magnesium cadmium bromide MgCdBr₄ (space group C2/m, No. 12), (401̄) facet; r2SCAN; surface energy: 0.12 J m⁻²
TbSbTe (space group Pnma); r2SCAN; V/N: 28.4 Å³ per atom
Sc4Te5 (space group I4/m); r2SCAN+rVV10; area-weighted mean surface energy from the Wulff construction: 0.52 J m⁻²; area fraction of the dominant facet family in the Wulff shape: 57 %; Wulff shape flatness: 1.179; elongation of the crystal's equilibrium form: 1; ECS sphericity: 0.83; energy of formation for a particle 5 nanometres in size: -1.277 eV atom⁻¹
Ti₂Zn₂Al intermetallic (space group P4/m, No. 83); r2SCAN; bulk elastic modulus: 111 GPa
beryllium hafnium telluride BeHfTe (space group P6₃/mmc, No. 194); r2SCAN+rVV10; bulk elastic modulus: 46 GPa
Fr3As2Cl9 (space group Pnma); HSE06; calculated minimum direct band gap: 3.40 eV
La₇LuTi₈Sb₈O₄₈ (space group P312, No. 149); HSE06; ΔE_f: -2.69 eV atom⁻¹
tricalcium aluminate (space group R3̄, No. 148); HSE06; V/N: 13.7 Å³ per atom [observed: Ca3Al2O6 (Pm-3m): volume 13.43 Å³/atom (diffraction)]
Hf7N8 (space group P-1); r2SCAN+rVV10; ΔE_f: -1.99 eV atom⁻¹
calcium palladium antimonide Ca₂Pd₆Sb (space group C2/m, No. 12), neutral missing calcium atom (V_Ca), Ca-rich; r2SCAN; E_form: 3.60 eV
GaSb₂Te₂Cl₄ (space group P1̄, No. 2); r2SCAN+rVV10; theoretical density: 4.28 g/cm³; energy relative to competing phases: -22 meV/atom; E_coh: 2.94 eV atom⁻¹
forsterite (magnesium orthosilicate) (space group Pnma, No. 62), (100) facet; r2SCAN; surface energy: 1.20 J m⁻²
PdIn₆Sn₂ intermetallic (space group Amm2, No. 38); r2SCAN; calculated E_g: 0.00 eV
HoGa intermetallic (space group Cmcm, No. 63); r2SCAN; V/N: 23.3 Å³ per atom
magnesium nitride chloride (space group R3̄m, No. 166), sulfur dopant on a chlorine site (S_Cl); r2SCAN+rVV10, against HSE06's band edges (remark: with a trapped carrier that spread in a larger cell); deepest defect level measured from the nearest band edge: 0.38 eV; defect acceptor level above the valence band edge: 0.38 eV
TiNb₇ intermetallic (space group Im3̄m, No. 229); r2SCAN; theoretical density: 8.10 g/cm³; energy relative to competing phases: 17 meV/atom; E_coh: 6.20 eV atom⁻¹; DOS at E_F: 1.41 per eV per atom
Y₅Ag₂Bi intermetallic (space group I4/mcm, No. 140); r2SCAN+rVV10; ΔE_f: -0.45 eV atom⁻¹
CdAlSbTe (space group R3m, No. 160); HSE06; V/N: 32.0 Å³ per atom
gallium molybdenum telluride GaMo₃Te₃ (space group P6₃/m, No. 176), (101̄0) facet; r2SCAN+rVV10; surface energy: 0.23 J m⁻²
aluminum tin oxide Al₂SnO₄ (space group Ama2, No. 40), (011) facet; r2SCAN (remark: may be polar); surface energy: 1.24 J m⁻²
Ag₂CdSiTe₂Se₂ (space group P1, No. 1); G0W0 with spin-orbit coupling; calculated E_g: 1.91 eV
calcium magnesium germanide CaMgGe (space group P4/nmm, No. 129), (001) facet; RPBE; RPBE-calculated nitrogen adsorption energy ΔE_N*: 0.82 eV
magnesium tantalum nitride Mg₅Ta₃N₈ (space group R3̄m, No. 166); r2SCAN+rVV10; V/N: 10.3 Å³ per atom
lautite (CuAsS) (space group Pnma), (201) surface; r2SCAN; surface energy: 0.46 J m⁻²